cubic BaBiO6RbTe [F-43m, cubic] by G0W0 with spin-orbit coupling → calculated band gap 2.8 eV
tetragonal AlGe2MgRb2 [P-4m2, tetragonal] by PBEsol → ρ 3.58 g/cm3, E_hull (compound itself excluded from the hull) 39 meV atom⁻¹, Fermi-level density of states 0.44 per eV per atom
tetragonal As2BaCd2 [I4/mmm, tetragonal] by r²SCAN+rVV10 → atomic volume 26 Å³ per atom
orthorhombic GaIr2 [Pmma, orthorhombic] by r2SCAN → incompressibility 281 GPa
monoclinic C16GeSi15(010) slab [Pm, monoclinic] by band alignment (HSE06, as a correction to r²SCAN+rVV10) → CBM energy above the H⁺/H₂ level at pH 7 (HSE06) 0.80 eV, HSE06 driving force for water oxidation at pH 7 0.95 eV, lower of the HER and OER driving forces at pH 7 for the most stable facet (HSE06) 0.80 eV
rhombohedral In4Lu15N20Nb(01-18) slab [R3m, rhombohedral] by r2SCAN → E_surf 1.5 J/m2
zinc-blende BeS by r²SCAN+rVV10 → ρ 2.38 g/cm3, atomisation energy per atom 4.72 eV/atom; vs experimental value: density = 2.36 g/cm³ (cubic, 298 K), cohesive energy = 824 kJ/mol (heats of formation)
La2AlIrO6 [P21/c] by PBEsol → shear modulus of elasticity 61 GPa, E 166 GPa
rhombohedral Au7Bi6CoSb10 [R-3, rhombohedral] by r2SCAN → ρ 10.52 g/cm3, E_hull (compound itself excluded from the hull) 43 meV atom⁻¹, atomisation energy per atom 2.84 eV/atom, Fermi-level density of states 0.47 per eV per atom
BiTe [Pm] by r²SCAN+rVV10 → atomic volume 34 Å³ per atom; vs experimental value: BiTe (P-3m1): volume = 33.94 Å³/atom (diffraction)
tetragonal AlMnW8 [P4/m, tetragonal] by r2SCAN → total magnetic moment per atom 0.3 μB/atom
Ca2VN3 [C2/c] by r2SCAN → shear modulus of elasticity 55 GPa, E 141 GPa
monoclinic Ba5Mn5O48S12Tl2 [P2, monoclinic], gap: own, wavelength: 589, thickness: 500 by r²SCAN+U with independent particles and r²SCAN+U's gap, where absorption reaches 1 per μm (remark: 1.23 eV above the gap) → photon energy at which the absorption coefficient reaches 1 μm⁻¹ 3.19 eV
Mg3CdS4 [Cmmm], (021) surface by r²SCAN+rVV10 → E_surf 0.6 J/m2
triclinic CF5NS2(001) slab [P-1, triclinic] by r²SCAN+rVV10 → ionization potential 7.3 eV
rhombohedral C8Hf4S5Zr8 [R3m, rhombohedral] by r2SCAN → atomic volume 15 Å³ per atom